Calculated properties

AgAlPCl [#160] / vdW-DF-cx / average volume per atom: 19.4 A^3/atom
pyrite-type MgTe2, (111) plane strained biaxially by +1.5% / DFT (PBE) / average volume per atom: 30.5 A^3/atom; vs observed: unstrained MgTe2 (Pa-3): volume 28.89 Å³/atom (diffraction)
MgCdZnS3 [#156] / PET-MAD-S 1.6 (machine-learned potential) / average volume per atom: 18.0 A^3/atom
GaBAsP [R3m], -0.75% uniaxial strain along [1-100] / rev-vdW-DF2 / average volume per atom: 17.0 A^3/atom
Ru3Pd2Ge2Si3 [Cmmm], at 1.5 GPa / r2SCAN+D3(BJ) / average volume per atom: 13.2 A^3/atom
Zr3Co3GeSi2 [#174] / SevenNet-l3i5 (machine-learned potential) / average volume per atom: 15.1 A^3/atom
pyrochlore La2Zr2O7, -1% strain applied along the [110] axis / PET-MAD-S 1.6 (machine-learned potential) / average volume per atom: 14.2 A^3/atom; vs observed: unstrained La2Zr2O7 (Fd-3m): volume 14.26 Å³/atom (diffraction)
MoSSe [#187] / optB88-vdW / average volume per atom: 19.7 A^3/atom
Al3P2As [#156], -0.5% strain applied along the [0001] axis / TPSS / average volume per atom: 21.5 A^3/atom
Sn3C3Si2 [#156] / r2SCAN+rVV10+SOC / average volume per atom: 17.1 A^3/atom
zircon-type LuPO4 [#141] / DFT (PBEsol) / average volume per atom: 11.5 A^3/atom; vs observed: volume 11.40 Å³/atom (diffraction)
Zr2Ni [I4/mcm], at 3 GPa / DFT (PBEsol) / average volume per atom: 17.3 A^3/atom; vs observed: Zr2Ni (I4/mcm) at ambient pressure: volume 18.47 Å³/atom (diffraction)